Computed values

1. O₆RuSr₂Ta (space group P4/mmm, tetragonal): LDA magnetization M 0.1 μB per atom
2. O₆PbSc₂Sn (space group Pmm2, orthorhombic): SevenNet-l3i5 (machine-learned potential) (remark: without LO-TO splitting) highest phonon wavenumber at q = 0 (without LO–TO splitting) 612 1/cm
3. CrKO₄V (space group Pmmn, orthorhombic): PBE+U E_form -2.4 eV atom⁻¹
4. epsilon-Ag₃Sn (space group Pmmn, orthorhombic): PBEsol (remark: doubtful: the k-mesh, or the interpolation on it, may be too coarse) density of states N(E) averaged over approximately EF ± 0.2 eV 0.256 states/eV per atom
5. HfO₈SiTiZr (space group I-4m2, tetragonal), (110)-plane biaxial strain: +2%, cell clamped out of plane: PBE mean nearest-neighbour (NN) spacing 1.814 Å, shortest center-to-vertex distance in the Si coordination polyhedron 1.666 Å, longest Si bond length in the first coordination shell 1.666 Å
6. InKP₂S₇ (space group C2, monoclinic): PBEsol a 8.759 Å, cell length b 9.974 Å, cell length c 6.318 Å, mass per unit volume 2.688 g/cc, mean nearest-neighbour (NN) spacing 2.204 Å, β (conventional cell) 99.69 degrees; vs measured: a = 8.751, b = 9.969, c = 6.315 Å (X-ray diffraction on a twinned crystal, on the paper's own axes); InKP2S7 (phase not stated): density 2.686 g/cm³ (single crystal, calculated from X-ray cell)
7. Ba₂O₉SrTi₃ (space group Cmmm, orthorhombic): PBE (remark: doubtful: it includes the strain energy of another functional's geometry) E_form -3.1 eV atom⁻¹
8. Zn₃Zr (space group C2/m, monoclinic), at the lattice parameters of ZrAl₃: PBEsol density of states N(E) averaged over approximately EF ± 0.2 eV 0.738 states/eV per atom
9. P₄STi₂ (space group P-6m2, hexagonal): PW91 density of states N(E) averaged over approximately EF ± 0.2 eV 0.680 states/eV per atom
10. tetragonal BaO₃Ti: PW91 (remark: doubtful: it includes the strain energy of another functional's geometry) energy per atom referenced to the Pm-3m structure -8.92 meV/atom
11. MoNbO₅ (space group Amm2, orthorhombic), (010)-plane biaxial strain: -1%: PBEsol (remark: doubtful) magnetization M 0.1 μB per atom
12. Li2MnCoAs2 (space group P-4m2), +2.4% biaxial strain in the (001) plane: PBEsol (remark: doubtful) density of states N(E) averaged over approximately EF ± 0.2 eV 0.565 states/eV per atom, electron spin polarization in an energy window around EF -5.37 %, largest atomic spin magnetic moment 2.431 μB